Simulation summary

HSE06 hybrid DFT gives Au₆BiNi₃Sn₂ (P3m1) a formation energy from the elements of 0.05 eV/atom.

DFT (PBEsol) predicts that CoCu₅NiRu₃ (P4mm) (under 8 GPa) has a density of states within about 0.2 eV of the Fermi energy of 1.242 states/eV per atom, a spin polarisation near the Fermi level of -15.26 % and a maximum site-projected spin moment of 1.681 Bohr magnetons.

r2SCAN meta-GGA gives AgCo₂In₄Ti₄ (P2/m) (+1.2% biaxial strain parallel to (001)) a cell volume per atom of 17.8 A^3/atom.

r2SCAN meta-GGA gives Al₃Zr₅ (I4/mcm) a cell volume per atom of 20.6 A^3/atom.

DFT (PBEsol) gives FeZn₆ (Fm3̄m) (antiferromagnetic order between adjacent (111) planes) a cell volume per atom of 14.0 A^3/atom.

PET-OMAD-S+D3(BJ) (machine-learned potential) predicts that C6H10S2 (P21/c) (+1.5% biaxial strain in the (001) plane) has a cell volume per atom of 9.9 A^3/atom.

rSCAN predicts that GaIr₂Ti (Fm3̄m) has a density of states within about 0.2 eV of the Fermi energy of 1.210 states/eV per atom and a mean Fermi speed of 1.905 10⁵ m/s.

LAK gives Au₂Sr (P6/mmm) a calculated energy band gap of 0.00 eV.

r2SCAN meta-GGA predicts that Cu6Sn5 (C2/c) has a cell volume per atom of 17.6 A^3/atom. As measured, Cu6Sn5 (C2/c) has a volume of 17.78 Å³/atom (diffraction).

revPBE0 gives double perovskite La₂LiO₆Ta (under 6 GPa) (remark: doubtful: the step to a band edge, which was taken from another method's bands, may not hold here) a calculated lowest direct bandgap of 6.510 eV.

r2SCAN+D3(BJ) predicts that C8H20Cl4Se2Sn (P21/c) (at 1 GPa) (remark: doubtful) has a hole effective mass (harmonic mean over directions) of 3.256 m₀.

DFT (PBEsol) predicts that Li4HF3 (Pm-3m) (-1.5% uniaxial strain along [111]) has a hole effective mass (harmonic mean over directions) of 1.930 m₀, an E_strain of 0.759 meV per atom and a uniaxial tensile stress (negative in compression) of -1.987 GPa.